Computed values

[DFT (PBE)] tetragonal Ta6RhPt (P4/mmm): theoretical band gap = 0.00 eV
[DFT (PBEsol)] B27-titanium monoboride, +1.6% isotropic strain within the (001) plane: theoretical band gap = 0.00 eV [lab value: unstrained TiB (Pnma): band gap = 0 eV (a metal, no gap)]
[DFT (LDA)] trigonal Ni5Cu3In4 (P3m1), under uniaxial strain of +1% in the [0001] direction: theoretical band gap = 0.00 eV
[DFT (PBEsol)] Hf2V2WMo (C2/m): theoretical band gap = 0.00 eV
[DFT (LDA)] CsRbPb2I6 (P4/mmm): theoretical band gap = 1.12 eV
[DFT (PBEsol)] tetragonal Sr2HfSnO6 (I4/m): theoretical band gap = 4.15 eV
[DFT (PBE)] hexagonal Ni8In3Bi (P-6m2), at 1.5 gigapascals: theoretical band gap = 0.00 eV
[PBE0] tetragonal lead titanate (P4mm), uniaxial [001] strain of -2.25%, laterally clamped: theoretical band gap = 3.87 eV
[GW (G0W0@PBEsol)] zinc-blende GaP (F-43m): theoretical band gap = 2.18 eV [lab value: band gap = 2.26 eV (zinc blende, indirect)]
[DFT (PBEsol)] Ta2O5 (Cmmm), -2.4% uniaxial strain along [001], other dimensions held: theoretical band gap = 2.18 eV [lab value: unstrained Ta2O5 (phase not stated): band gap = 4.2 eV (300 K)]
[HSE06@PBE] WSSe, sheet, +1% biaxial strain in its plane: theoretical band gap = 2.18 eV
[DFT (PBE)] trigonal InAlN2 (P3m1): theoretical band gap = 0.78 eV [lab value: Al0.5In0.5N (alloy, wurtzite, P63mc): optical gap = 2.56 eV (film, sputtered on sapphire, degenerate n-type 10^20-10^21 cm-3, Burstein-Moss shifted)]
[DFT (PBE)] Sn3Ge4Te7 (C2/m), +3% biaxial strain in the (010) plane, other dimensions held (remark: doubtful: the gap is so narrow that the bands may be crossed or inverted): theoretical band gap = 0.13 eV
[SCAN] rhombohedral Ge7SeTe6 (R3), -3.6% isotropic strain within the (0001) plane (remark: doubtful: the gap is so narrow that the bands may be crossed or inverted): theoretical band gap = 0.11 eV
[HSE06@PBE] anti-Ruddlesden–Popper Ba4As2O (I4/mmm): theoretical band gap = 1.27 eV
[HSE06@PBE] cubic indium germanate, +2.4% isotropic strain within the (001) plane: theoretical band gap = 2.57 eV [lab value: unstrained In2Ge2O7 (C2/m): band gap = 4.43 eV]
[rev-vdW-DF2] orthorhombic Sn2SbTaO6 (Pmm2): theoretical band gap = 0.93 eV
[DFT (PBEsol)] monoclinic HfNb2TiO8 (Pm), under uniaxial strain of +2.4% in the [100] direction: theoretical band gap = 0.00 eV
[r²SCAN+rVV10] SrO2 (Cmcm): theoretical band gap = 2.90 eV
[PBE+D3] tetragonal In3GaN2As2 (P-4m2), -1% isotropic strain within the (100) plane: theoretical band gap = 0.00 eV
[DFT (LDA)] Sc4O3S3 (P2/m), at 8 GPa: theoretical band gap = 0.00 eV
[DFT (PBE)] rhombohedral Ta2Nb2MoC5 (R-3m), +3% isotropic strain within the (0001) plane: theoretical band gap = 0.00 eV
[DFT (LDA)] orthorhombic YRe2SiC (Cmcm): theoretical band gap = 0.00 eV
[RPBE] rhombohedral SnPbGe2 (R3m), under uniaxial strain of +1% in the [0001] direction: theoretical band gap = 0.00 eV
[DFT (r2SCAN)] rock salt germanium telluride, -1.5% isotropic strain within the (001) plane: theoretical band gap = 0.00 eV [lab value: unstrained GeTe (R3m): optical gap = 0.5 eV]
[B3LYP] Ba2SrTi3O9 (Pm), -1.2% biaxial strain in the (001) plane: theoretical band gap = 3.69 eV
[DFT (PBE)] triclinic CdZnNbVO7 (P1), -2% isotropic strain within the (001) plane: theoretical band gap = 2.92 eV
[DFT (r2SCAN)] hexagonal WMoSe4 (P-6m2), -3.6% isotropic strain within the (0001) plane: theoretical band gap = 0.99 eV [lab value: Mo0.5W0.5Se2 (monolayer, P63/mmc): optical gap = 1.65 eV (monolayer, 12 K, photoluminescence)]
[DFT (PBEsol)] tetragonal GaAl2Sb3 (I-4m2), under uniaxial strain of +1% in the [001] direction: theoretical band gap = 0.69 eV
[WC] Nb2CAs MAX phase, +2.4% isotropic strain within the (0001) plane: theoretical band gap = 0.00 eV [lab value: unstrained Nb2CAs (MAX phase, P63/mmc): band gap = 0 eV (a metal, no gap)]
[DFT (PBE)] orthorhombic Ca2AuGe (Amm2): theoretical band gap = 0.00 eV
[r²SCANh] cubic lead hafnate: theoretical band gap = 3.57 eV [lab value: PbHfO3 (perovskite, Pbam): band gap = 3.4 eV (optical measurement)]